Simulation summary

With GGA-PBEsol, we obtain for CaCuIn2(010) (Cmcm, No. 63) (d_slab = 5.3 Å) an average nearest-neighbor distance of 2.842 Å, a vertical distance between the film's topmost and bottommost nuclei of 3.804 Å and a minimum distance between any two atoms of 2.718 Å.

With HISS, we obtain for zinc at the platinum position (Zn_Pt) in Hf4PtPd (P4/mmm, No. 123) (1/4 substitution) a DOS within ~0.4 eV of E_F of 0.495 states/eV per atom.

With WC, we obtain for mercury at the gold position (Hg_Au) in L12-ordered Au3Cu (x_Hg = 4.17%) a DOS within ~0.4 eV of E_F of 0.309 states/eV per atom.

With r2SCAN meta-GGA, we obtain for nitrogen at the oxygen position (N_O) (4-fold site) in La4Zr3O12 (R-3, No. 148) (1/24 substitution) a net spin magnetic moment per cell of 1 Bohr magnetons and a largest local magnetic moment (spin contribution) of 0.704 Bohr magnetons.

With r2SCAN meta-GGA, we obtain for Fe2CoNi4 (R3m, No. 160) a DOS within ~0.4 eV of E_F of 0.935 states/eV per atom, a spin polarisation of the electronic states near the Fermi level of -70.95 % and a largest local magnetic moment (spin contribution) of 2.788 Bohr magnetons.

Calculations on a thin (010)-oriented layer of Ag2AlF5 (~14 Å thick, indexed on the ordered crystal's axes) with HSE06 hybrid DFT yield an electron affinity χ of 5.28 eV.

With DFT-LDA, we obtain for Ga4BiSb3 (P-43m, No. 215) an E_f of -0.08 eV atom⁻¹.

Calculations on a neutral oxygen vacancy (Vac_O) (1-fold site) in SrHfV2O8 (P-3m1, No. 164) (36-atom supercell, referenced to the pure elements) with DFT-LDA (remark: doubtful: it includes the strain energy of another functional's geometry) yield a formation energy E_f of 5.21 eV.

With optB88-vdW, we obtain for gold at the rhodium position (Au_Rh) (site 1 of 3) in IrRh5Pt4 (P4/mmm, No. 123) (x_Au = 20%) a DOS within ~0.4 eV of E_F of 1.481 states/eV per atom.

With PBEsol+D3(BJ), we obtain for BiSb5SeTe8 (Cm, No. 8) (remark: doubtful: the gap is so narrow that the bands may be inverted) an average electron effective mass of 0.12 mₑ.

Calculations on a neutral gold vacancy (V_Au) (next to 3 Ca, 1 Ga and 5 Mg) in Ca2Mg3Au2Ga (Cm, No. 8) (48-atom simulation cell) with GGA-PBEsol yield a DOS within ~0.4 eV of E_F of 0.496 states/eV per atom.

With r2SCAN meta-GGA, we obtain for V2CuGa(010) (P2_1/m, No. 11) (d_slab = 7.8 Å) a work function of 4.00 eV.

Calculations on Cs2PdCuCl6 (I4/mmm) with r2SCAN meta-GGA yield a cell length a of 7.141 Å and a length of lattice vector c of 10.07 Å.

Calculations on a nanosheet of ZrSnS2Se2 (C2/m, No. 12) (3-layer-thick film) with HSE06+D3 yield a calculated E_gap of 0.64 eV.

Calculations on FrCoBr3 (P63/mmc) with r2SCAN meta-GGA yield a largest local magnetic moment (spin contribution) of 2.586 Bohr magnetons.

Calculations on AgZnPO4 (silver zinc phosphate) (I-4, No. 82) with HSE06 hybrid DFT yield a cell volume per atom of 14.5 Å³ per atom. Measurements on AgZnPO4 (P21/c) find a volume of 14.08 Å³/atom (296 K, diffraction).